DFT results

With PW91, we obtain for SnGe5Si2 in P3m1 an atomic volume of 24 Å³/atom.
Calculations on Ti4CN3 in Pm-3m (at 2.5 GPa) with DFT (PBEsol) yield a D(E) averaged from about 0.2 eV below to about 0.2 eV above EF of 0.360 states/eV per atom.
Calculations on Sc2InAlO6 in R3 with DFT (PBEsol) yield an electron band mass of 0.50 m_0.
Calculations on hafnium nitride (HfN) in Fm-3m (on the lattice of NbN) with DFT (PBE) (remark: without LO-TO splitting) yield a top zone-centre optical mode of 564 cm-1.
Calculations on PtSb in Fm-3m with DFT (PBEsol) yield a polycrystalline P-wave velocity of 3.811 km s⁻¹, a transverse acoustic velocity vT in polycrystalline form of 1.623 km s⁻¹ and a Debye characteristic temperature from elastic data of 199.8 K.
With DFT (PBE), we obtain for ZnSiCl6 in R-3 an electron band mass of 0.53 m_0.
With DFT (r2SCAN), we obtain for Mg2Co3Cu3C2 in P-4m2 an atomic volume of 11 Å³/atom.
With DFT (PBE), we obtain for KLuZr2O6 in Pmm2 a calculated lowest direct band-gap energy E_dir of 3.923 eV.
Calculations on calcium titanate (CaTiO3) in R-3 with DFT (PBEsol) (remark: doubtful) yield a hole eff. mass (directional harmonic avg.) of 2.087 m_0.
Calculations on NaInO2 in R-3m with DFT (PBEsol) yield an atomic volume of 12 Å³/atom.
With rigid-ion Morse (force field), we obtain for MgZnSn2O6 in R3 an atomic volume of 11 Å³/atom.
Calculations on BiGaSe2Te in P3m1 (at 1 GPa) with r2SCAN+D3(BJ) yield a (V − V0)/V0 of -2.714 %.
Calculations on a 2D slab of InGaSSe (+1% uniaxial strain along a shortest lattice vector) with HSE03 yield a calculated E_gap of 2.0 eV.
With DFT (PBE), we obtain for Cr3AlB4 in Pmmm (+3% uniaxial strain along [010], other dimensions held) a D(E) averaged from about 0.2 eV below to about 0.2 eV above EF of 0.487 states/eV per atom.
Calculations on Sr2HfNbO6 in I4/m with MACE-MPA-0 (machine-learned potential) yield an E_form of -3.2 eV/atom.
With DFT (r2SCAN), we obtain for MgCdSnGeO6 in R3 (-3% biaxial strain in the (0001) plane) a hole eff. mass (directional harmonic avg.) of 1.698 m_0, a total energy per atom referenced to zero strain of 26.11 meV per atom and a mean in-plane stress σ∥ (positive = tensile) of -12.81 GPa.
Calculations on TaNb2Mo3Co7 in R3m with SevenNet-l3i5 (machine-learned potential) yield an E_form of -0.2 eV/atom.
Calculations on GaAlP2 in R3m (R3m order with 25% unlike pairs) with MACE-MPA-0 (machine-learned potential) yield an E_form of -0.5 eV/atom.
With hybrid DFT (HSE06), we obtain for Ag2LiScCl6 in Fm-3m (at 3 GPa) a calculated E_gap of 3.1 eV.
With DFT (PBEsol), we obtain for RuPdNi2Si4 in Pm an average Ru-site bond length (10 nearest neighbors) of 2.595 Å.
Calculations on LiI in P63mc (-2.25% biaxial strain in the (0001) plane, other dimensions held) with DFT (PBEsol) yield a hole eff. mass (directional harmonic avg.) of 0.887 m_0, a total energy per atom referenced to zero strain of 3.778 meV per atom and a mean in-plane stress σ∥ (positive = tensile) of -0.888 GPa.
With DFT (PBEsol), we obtain for lanthanum ferrite (LaFeO3) in R-3c (spins alternating (0001) planes) a largest local spin magnetic moment μ_spin of 3.653 μB. As measured, LaFeO3 (orthorhombic perovskite, Pnma) has an ordered moment of 4.6 μB (for Fe).
Calculations on ZrSn2S6 in C2/m (-2.25% biaxial strain in the (001) plane) with GLLB-SC yield an electron band mass of 0.75 m_0.
With DFT (r2SCAN), we obtain for Mn2AuPdNi4 in Pmmm a D(E) averaged from about 0.2 eV below to about 0.2 eV above EF of 0.521 states/eV per atom, a spin polarization around the Fermi energy of -47.28 % and a largest local spin magnetic moment μ_spin of 3.812 μB.